Computed values

Ni2PtRu6 (#164), under 6 GPa
functional: r2SCAN+SOC
cell volume per atom: 13.0 Å^3/atom

CO2 (#225), under 6 GPa
functional: r2SCAN+rVV10
cell volume per atom: 7.1 Å^3/atom
measured: CO2 (Pa-3) at ambient pressure: volume 14.82 Å³/atom (150 K, diffraction)

Nb5Te4 (#87)
functional: SevenNet-l3i5 (machine-learned potential)
cell volume per atom: 22.4 Å^3/atom
measured: volume 21.63 Å³/atom (diffraction)

C8H5ClN4 (#2)
functional: rVV10
remark: doubtful: the cell isn't fully relaxed
cell volume per atom: 11.0 Å^3/atom
measured: volume 11.48 Å³/atom (187 K, diffraction)

C3H20N4S10 (#42), under 1.5 GPa
functional: MACE-MPA-0+D3(BJ) (machine-learned potential)
cell volume per atom: 12.2 Å^3/atom

C22H12S4 (#2)
functional: HSE06+D3
cell volume per atom: 11.2 Å^3/atom
measured: volume 10.92 Å³/atom (93 K, diffraction)

Pt7Pd (Fm-3m)
functional: r2SCAN
cell volume per atom: 15.3 Å^3/atom

VMoCr2N4 (#156), P3m1 ordered phase, 9% dissimilar pairs
functional: r2SCAN
cell volume per atom: 8.7 Å^3/atom

ordered Al0.125Sc0.875N (#166)
functional: r2SCAN
cell volume per atom: 11.1 Å^3/atom

Ge4P5N3 (#146)
functional: PET-OMat-S (machine-learned potential)
cell volume per atom: 14.7 Å^3/atom

SnNa2Cl6 (#225)
functional: BLYP
cell volume per atom: 29.2 Å^3/atom

GaCoSc2Ge (#12)
functional: MACE-MPA-0 (machine-learned potential)
cell volume per atom: 17.2 Å^3/atom

D019 Co3Mo, -1% [1-100] uniaxial strain
functional: EAM (force field)
cell volume per atom: 12.6 Å^3/atom
measured: unstrained Co3Mo (P63/mmc): volume 11.69 Å³/atom (diffraction)

FeBe5 (#216), +3% [001] uniaxial strain
functional: PBEsol
cell volume per atom: 8.2 Å^3/atom

ordered In0.5Ga0.5P0.5As0.5 (#8)
functional: PBEsol
cell volume per atom: 24.0 Å^3/atom

C3H12AlN (#160), +2.4% (11-20) biaxial strain
functional: HSE06+D3
cell volume per atom: 9.5 Å^3/atom

ordered Ti0.25Zr0.75S0.25Se1.75 (#156), +2.4% (0001) biaxial strain
functional: rVV10
cell volume per atom: 25.6 Å^3/atom

AgRbSiCl6 (#149), under 1 GPa
functional: r2SCAN
cell volume per atom: 27.7 Å^3/atom

Ga6O (R-3m)
functional: PET-OMAD-S (machine-learned potential)
cell volume per atom: 20.5 Å^3/atom

HfBa2Se4 (#139)
functional: PBEsol
cell volume per atom: 30.1 Å^3/atom

A15 SnTa3, under 6 GPa
functional: PBEsol
cell volume per atom: 17.7 Å^3/atom
measured: SnTa3 (Pm-3n) at ambient pressure: volume 18.36 Å³/atom (diffraction)

AlNi4Y2Si3 (#115)
functional: r2SCAN
cell volume per atom: 15.0 Å^3/atom

LiC2Se2 (#12)
functional: r2SCAN0
cell volume per atom: 21.1 Å^3/atom

orthorhombic AgCNS (#58), -2% [001] uniaxial strain
functional: r2SCAN
cell volume per atom: 19.8 Å^3/atom
measured: unstrained AgCNS (Pnnm): volume 20.16 Å³/atom (diffraction)